crystal & symmetry & experimental value & functional & remark & volume [Å³ per atom] \\
\hline
β-manganese pyrovanadate & C2/m & volume 12.85 Å³/atom (diffraction) & LDA+U & not the ground state & 12.2 \\